DFT results

ZrAuZn (P63/mmc); HSEsol; calculated band gap 0.00 eV
Mg6SSe5 (C2/m); HSE; calculated band gap 2.78 eV
defect chalcopyrite Ga2MnSe4, -1.2% (001) biaxial strain; r²SCAN; calculated band gap 1.62 eV; vs expt.: Ga2MnSe4 (I-4): optical gap = 2.5 eV (at 298 K, from a Tauc plot of absorption, on a single crystal)
zinc-blende BeSe, -1.6% (110) biaxial strain; DD-RSH-CAM; calculated band gap 3.72 eV; vs expt.: unstrained BeSe (adamantine, F-43m): band gap = 4.3 eV (300 K)
ordered AgAlS0.5Te0.5Se (C2); DD-r²SCANH; calculated band gap 2.74 eV
BiBaAsO6 (P312); HSE; calculated band gap 3.20 eV
ordered W0.5Mo0.5GeSi (Cm); HSE12s+SOC; calculated band gap 0.00 eV
SiSe2 (C222); HSEsol; calculated band gap 1.59 eV; vs expt.: SiSe2 (phase not stated): band gap = 2.4 eV
Y2C electride, [11-20]–[1-100] shear strain: +3%; r²SCAN; calculated band gap 0.00 eV; vs expt.: unstrained Y2C (R-3m): band gap = 0 eV (metallic, no gap)
Ga4InAgS4Se4 (P-42m), [110]–[001] shear strain: +2.25%; HSE; calculated band gap 1.32 eV
Co4Ir (R-3m); HSE; calculated band gap 0.00 eV
V2HfO4 (I41/amd); HISS; calculated band gap 4.29 eV
Al3NiLa4 (Pmm2); SG4; calculated band gap 0.00 eV
ScCdAsS (R3m); evGW@r²SCAN; calculated band gap 2.42 eV
AlInTe3 (R32); LDA; calculated band gap 0.00 eV
ZnBeTe2 (P-4m2); WC; calculated band gap 1.66 eV
ordered Cd0.5Hg0.5Se (I-42d); HSEsol; calculated band gap 0.51 eV
SrIn2PbCl6 (R3); DD-r²SCANH; calculated band gap 5.24 eV
CdScCsCl6 (P312); HSE; calculated band gap 5.19 eV
AlHfIr2 (Fm-3m); HSE; calculated band gap 0.00 eV
ordered Hg0.125Zn0.875S (P3m1); HSE; calculated band gap 2.05 eV
HfPbK2Te4 (P2/m), 2 GPa; DD-PBE0; calculated band gap 0.73 eV
MnAlSn (I4mm); HSE; calculated band gap 1.78 eV
V3Al (Pm-3n), -0.75% uniaxial strain along [110]; HSE; calculated band gap 0.00 eV; vs expt.: unstrained V3Al (A15, Pm-3n): band gap = 0 eV (a metal, no gap)
CuRuMo2 (P4mm); optB88-vdW; calculated band gap 0.00 eV
RuGe2 (C2/m), 10 GPa; r²SCAN; calculated band gap 0.00 eV
Ag4TiSe4 (I-42m); PBE0+SOC; calculated band gap 2.66 eV
Pb3Hf2SnO9 (P3m1); LDA; calculated band gap 3.01 eV
CuSiNS (P63mc); BEEF-vdW; calculated band gap 0.00 eV
PbCa3F8 (Pm-3m); HSE12; calculated band gap 6.88 eV
SnGe4Se4Te (R3m); optB86b-vdW; calculated band gap 0.37 eV
3R-TaS2, +2% (0001) biaxial strain, out-of-plane dimension fixed; rVV10; calculated band gap 0.00 eV